DFT results

Experiment gives unstrained Ca2SiO4 (P21/c) a volume of 12.32 Å³/atom (diffraction). When K2NiF4-type Ca2SiO4 in I4/mmm, tetragonal (+2% equibiaxial strain in (100)) is calculated with r2SCAN+D4, the atomic volume is 10.8 Å3/atom.
When rhombohedral NiSnTe2 in R-3m, rhombohedral is calculated with WC, the atomic volume is 23.8 Å3/atom.
We ran rigid-ion Morse (force field) on cubic BaSrGe2O6 in Fm-3m, cubic and found that its atomic volume is 11.6 Å3/atom.
When monoclinic SrCu2Sn2 in C2/m, monoclinic is calculated with PBEsol, the atomic volume is 21.7 Å3/atom.